Simulation summary

According to HISS, monoclinic V₂Pd₃ (P2₁/m) has a computed band gap of 0.0 eV.
At the HSE12 level, rhombohedral Mo₂GaC (R3m) shows a computed band gap of 0.0 eV. Measurements on Mo2GaC (P63/mmc) find a band gap of 0 eV (a metal, no gap).
At the DFT (PBEsol) level, a (100)-oriented monoclinic Ag₅Al₃ surface (C2/m) (film thickness 13.9 Å) shows a computed band gap of 0.0 eV.
According to DFT (PBEsol), Ca6SiGeO2 (Fm-3m) has a computed band gap of 0.0 eV. In experiments on Ca6SiGeO2 (alloy, Pnma), the band gap is 0.84 eV (diffuse reflectance).